| crystal | space group | case | method | remark | result | experiment |
|---|---|---|---|---|---|---|
| Co3Ni2Si5 (110) surface | P4/mmm | 7.9 Å thin film | mBEEF | doubtful: it includes the strain energy of another functional's geometry | surface energy 0.91 J/m² | - |
| Ir8SiO15 | P1 | pair in the middle configuration | HSE | - | density of states within about 0.4 eV of the Fermi level 0.425 states/eV per atom | - |
| In4GaP4Sb (010) surface | Imm2 | 8.4 Å thin film | HSE | - | computed band gap 1.17 eV | - |
| Zr4Ru | I4/m | - | optB88-vdW | - | density of states within about 0.2 eV of the Fermi level 1.130 states/eV per atom | - |
| SrPb2F6 (001) surface | Immm | 12.4 Å thin film | HSE | - | ionization potential 7.11 eV | - |
| TaNbCN | P63mc | neutral V_C center, 32-atom host supercell | HSE | - | density of states within about 0.4 eV of the Fermi level 0.259 states/eV per atom | - |
| TaV3Te8 | P-6m2 | neutral antisite vanadium on the Te sublattice (site 2 of 4), relative to the pure elements, supercell of 36 atoms | rVV10 | - | defect formation energy 2.89 eV | - |
| BaHfSe3 (001) surface | Cmcm | 13.0 Å thin film | LDA | - | electron affinity 4.06 eV | - |
| MgWO4 | C2/c | - | HSE06+D3 | - | computed band gap 5.54 eV | MgWO4 (P2/c): band gap = 4.95 eV (77 K, excitation threshold of thermally stimulated luminescence) |
| TaW5 (110) surface | C2/m | 9.0 Å thin film | r2SCAN+SOC | doubtful: it includes the strain energy of another functional's geometry | surface energy 4.03 J/m² | - |
| NiPt3Ag5 | Imm2 | - | GGA-PBEsol | - | density of states within about 0.4 eV of the Fermi level 0.896 states/eV per atom; energy of mixing from Ni4Ag5 and Pt4Ag5 in the I4/mmm structure -14.32 meV/atom | - |
| Nb5CrMn4 | P4/mmm | - | HSEsol | - | computed band gap 0.00 eV | - |
| Ru5Ni2Pt | Cm | - | SOGGA11 | - | computed band gap 0.00 eV | - |
| SrCa3Zn2 | P4mm | - | rev-vdW-DF2 | - | density of states within about 0.4 eV of the Fermi level 0.854 states/eV per atom | - |
| In2Ga2N3As (010) surface | Cm | 3.4 Å thin film | r²SCAN | - | surface energy 0.50 J/m² | - |
| GaAlBAs3 | Pm | - | GGA-PBEsol | - | computed widest gap near the Fermi level 0.516 eV; computed gap between filled and empty levels 0.516 eV | - |